Experimentally, InP (F-43m) has a volume of 25.03 Å³/atom (diffraction). When zinc-blende indium monophosphide is calculated with LDA, the volume is 24.7 Å³ per atom.
Experimentally, unstrained Ag2F (P-3m1) has a volume of 14.56 Å³/atom (diffraction). When silver subfluoride (Ag2F) (space group P-3m1) (+2% uniaxial strain along [1-100]) is calculated with RPBE, the volume is 16.7 Å³ per atom.
Experimentally, unstrained TiC (Fm-3m) has a volume of 10.13 Å³/atom (diffraction). When B1 titanium(IV) carbide (biaxially strained by -1.2% in the (001) plane) is calculated with MEAM (force field), the volume is 10.6 Å³ per atom.
As measured, GeTe (Fm-3m) has a volume of 26.81 Å³/atom (diffraction). We ran MACE-MPA-0 (machine-learned potential) on alpha-germanium(II) telluride (space group R3m) and found that its volume is 28.6 Å³ per atom.
Experimentally, SrCl2 (Fm-3m) has a volume of 28.23 Å³/atom (diffraction). When fluorite-type strontium dichloride is calculated with PET-OMat-S (machine-learned potential), the volume is 29.1 Å³ per atom.
We ran SevenNet-l3i5 (machine-learned potential) on Hf2ZrTiN4 (space group I-4m2) and found that its volume is 11.4 Å³ per atom.
When unstrained AlN (P63mc) is measured, the volume is 10.43 Å³/atom (diffraction). We ran PBEsol on 2H-aluminium nitride (+1% [11-20] uniaxial strain) and found that its volume is 10.5 Å³ per atom.
Measurements on H2CdO2 (Cm) find a volume of 9.85 Å³/atom (diffraction). When β-H2CdO2 is calculated with r2SCAN+D3(BJ), the volume is 9.7 Å³ per atom.
Experiment gives Sc3InN (Pm-3m) a volume of 17.60 Å³/atom (diffraction). We ran rev-vdW-DF2 on antiperovskite Sc3InN (space group Pm-3m) and found that its volume is 17.5 Å³ per atom.
We ran PBEsol on GaBP2 (space group P-4m2) (biaxially strained by +2% in the (001) plane) and found that its volume is 15.9 Å³ per atom.
When gamma-titanium monoaluminide (at a pressure of 6 GPa) is calculated with PBE, the volume is 15.5 Å³ per atom.
In the lab, PbTiO3 (P4mm) at ambient pressure shows a volume of 12.66 Å³/atom (90 K, diffraction). When tetragonal lead titanium oxide (space group P4mm) (at a pressure of 5 GPa) is calculated with PBE, the volume is 12.5 Å³ per atom.
When SnPb3O8 (space group Immm) is calculated with PBEsol, the volume is 13.7 Å³ per atom.
In experiments on unstrained NbB (Cmcm), the volume is 11.39 Å³/atom (diffraction). We ran PBEsol on CrB-type niobium monoboride (-1% [010] uniaxial strain) and found that its volume is 11.2 Å³ per atom.
In experiments on unstrained Na3P (P63/mmc), the volume is 23.32 Å³/atom (165 K, diffraction). We ran r2SCAN on hexagonal trisodium phosphide (space group P63/mmc) (biaxially strained by +2% in the (0001) plane) and found that its volume is 24.0 Å³ per atom.
We ran r2SCAN on GaAl2Sb2As (space group I-4m2) and found that its volume is 26.9 Å³ per atom.
When HfZrV2N4 (space group P4/mmm) is calculated with MACE-MPA-0 (machine-learned potential), the volume is 10.6 Å³ per atom.
When CaBe2P2 (space group P-3m1) is calculated with r2SCAN, the volume is 16.1 Å³ per atom.
As measured, HfPtSi (Pnma) has a volume of 15.91 Å³/atom (diffraction). We ran LDA on HfPtSi (space group F-43m) and found that its volume is 18.0 Å³ per atom.
In the lab, MgH2 (P42/mnm) shows a volume of 10.27 Å³/atom (diffraction). When tetragonal magnesium dihydride is calculated with MACE-MPA-0+D3(BJ) (machine-learned potential), the volume is 9.7 Å³ per atom.
When TiH2 (Fm-3m) is measured, the volume is 7.25 Å³/atom (diffraction). We ran PBEsol on delta-titanium(II) hydride and found that its volume is 7.0 Å³ per atom.
We ran PBEsol on Mg4AgPd3Sb4 (space group P-43m) and found that its volume is 21.0 Å³ per atom.
We ran SevenNet-0 (machine-learned potential) on LiO3Br (space group R3m) and found that its volume is 17.3 Å³ per atom.
We ran PBEsol on IrAsSe (space group P213) and found that its volume is 17.5 Å³ per atom.